[PET-OMat-S (machine-learned potential)] orthorhombic W2MoCrC4 (Pmm2, No. 25), Pmm2 ordered phase, 44% dissimilar pairs: volume per atom = 10.0 Å³/atom
[PET-OMat-S (machine-learned potential)] trigonal Si6GeC5 (P31m, No. 157): volume per atom = 11.9 Å³/atom
[PBE] GaAlP2 (P3m1): volume per atom = 21.1 Å³/atom
[PBEsol] trigonal MgCd2O3 (P-3m1, No. 164): volume per atom = 11.8 Å³/atom
[LDA] orthorhombic Ga2AsCl (Pmn21, No. 31): volume per atom = 20.4 Å³/atom
[PET-OMAD-S (machine-learned potential)] orthorhombic ZrWC (Ima2, No. 46): volume per atom = 13.0 Å³/atom
[PBE] ZnNi2O4 (Imma): volume per atom = 10.2 Å³/atom
[PBEsol] NiFe (Pmmn), +2% biaxial strain in the (001) plane: volume per atom = 11.1 Å³/atom [expt.: unstrained NiFe (P4/mmm): volume = 11.49 Å³/atom (diffraction)]
[PET-OMat-S+D3(BJ) (machine-learned potential)] rhombohedral LiInNCl (R3m, No. 160): volume per atom = 15.4 Å³/atom
[PET-OMat-S (machine-learned potential)] trigonal PdAgAuIn (P3m1, No. 156): volume per atom = 18.7 Å³/atom
[MACE-MPA-0 (machine-learned potential)] CsAgF3 perovskite (I4/mcm), +1.5% biaxial strain in the (001) plane: volume per atom = 18.9 Å³/atom [expt.: unstrained CsAgF3 (I4/mcm): volume = 17.94 Å³/atom (diffraction)]
[PET-OMat-S+D3(BJ) (machine-learned potential)] tetragonal RbCuTiN2 (P-4m2, No. 115), biaxial ε∥ = +0.8%, (110) plane: volume per atom = 16.6 Å³/atom
[MACE-MPA-0 (machine-learned potential)] Na2LiSbO4 (P-6m2): volume per atom = 13.4 Å³/atom
[PBEsol] Pb2ZrRuO6 (Fm-3m): volume per atom = 13.0 Å³/atom
[PBEsol] Cu2AuCl3 (P-3m1): volume per atom = 17.0 Å³/atom
[PBE] Zn3Bi2 (Pn-3m): volume per atom = 28.5 Å³/atom
[PBEsol+D3(BJ)] triclinic H2ZnSO5 (P-1, No. 2), biaxial ε∥ = -1.2%, (100) plane: volume per atom = 9.1 Å³/atom [expt.: unstrained H2ZnSO5 (C2/c): volume = 9.83 Å³/atom (diffraction)]
[PET-MAD-S 1.6 (machine-learned potential)] trigonal Sn3C2Ge (P3m1, No. 156), biaxial ε∥ = -1.2%, (0001) plane: volume per atom = 19.2 Å³/atom
[r²SCAN+rVV10] Mn2Fe2PtNi5 (P4mm), +0.5% uniaxial strain along [001]: volume per atom = 12.0 Å³/atom
[r²SCAN] monoclinic SiGe (P21, No. 4): volume per atom = 19.5 Å³/atom
[PBE+U] Ni4TiSiO8 (F-43m): volume per atom = 10.1 Å³/atom
[PBE] tetragonal ZnCdTe2 (P-4m2, No. 115): volume per atom = 33.0 Å³/atom
[MACE-MPA-0 (machine-learned potential)] GaAlO3 (Cm), at 3 GPa: volume per atom = 10.1 Å³/atom
[PBEsol] tetragonal CuIn (P4/mmm, No. 123), P4/mmm symmetry prior to optimization: volume per atom = 16.7 Å³/atom